DFT results

Q: What does r²SCAN+rVV10 give for B2 NdCd(110)/cubic CdF₂(110) (remark: this method failed a lab check: work of separation)?
A: The interfacial work of separation is 2.40 J/m2.

Task: estimate the r2SCAN meta-GGA result for D022 ZrAl3 [I4/mmm].
Answer: formation energy -0.49 eV atom⁻¹
Experimentally, ZrAl3 (D023 tetragonal (tI16), I4/mmm) has a formation enthalpy of -0.5348 eV/atom (298 K, solution calorimetry in liquid Al).

Q: What does r²SCAN+rVV10 give for tetragonal Mo₂N(001)/hexagonal InN(112̄0) (remark: this method failed a lab check: work of separation)?
A: The interfacial work of separation is 2.80 J/m2.

Q: What does r²SCAN+rVV10 give for trigonal Ti₂O(011̄1)/cubic SrTiO₃(110) (remark: this method failed a lab check: work of separation)?
A: The interfacial work of separation is 2.02 J/m2.

Task: estimate the r²SCAN+rVV10 result for cubic BaTe(100)/anti-K2NiF4-type Ca₄P₂O(001).
Answer: interfacial work of separation 0.462 J/m2, minimum distance across the interface d_min 3.29 angstrom and interface dipole barrier 0.0744 eV

Q: What does r²SCAN+rVV10 give for tetragonal BaSrTi₂O₆(100) [perovskite (110)]/tetragonal AlInAs₂(112) [zincblende (110)]?
A: The interfacial work of separation is 1.37 J/m2, the minimum distance across the interface d_min is 1.80 angstrom and the interface dipole barrier is -1.90 eV.

Task: estimate the r2SCAN meta-GGA result for CrB-type manganese monoboride.
Answer: magnetic moment 1.04 μB/atom
Experiment gives it a saturation moment per atom of 0.77 μB (10 K, vibrating-sample magnetometry).

Task: estimate the r²SCAN+rVV10 result for orthorhombic LaBO₃(101)/orthorhombic CdP₂(010).
Answer: interfacial work of separation 0.701 J/m2, minimum distance across the interface d_min 2.27 angstrom and interface dipole barrier -1.06 eV

Q: What does r²SCAN+rVV10 give for tetragonal Zr₂Si(001)/cubic KBr(100) (remark: this method failed a lab check: work of separation)?
A: The interfacial work of separation is 0.527 J/m2.

Q: What does r²SCAN+rVV10 give for orthorhombic Si₂CN₄(100)/cubic Cs₂SnCl₆(100)?
A: The interfacial work of separation is 0.271 J/m2, the minimum distance across the interface d_min is 2.09 angstrom and the interface dipole barrier is 3.02 eV.

Task: estimate the r²SCAN+rVV10 result for Fm-3m YB12(110) on F-43m CuI(110).
Answer: minimum distance across the interface d_min 2.03 angstrom and interface dipole barrier 0.619 eV

Task: estimate the r²SCAN with HSE06 band edges result for α-FeSi2 on InAlP2(001) (remark: this method failed a lab check: a barrier's change between two contacts on one III–V crystal; this method failed a lab check: a barrier's change between two nitrides or other such compounds on Si or Ge).
Answer: Ec − EF at the interface 1.04 eV and EF − Ev at the interface 1.19 eV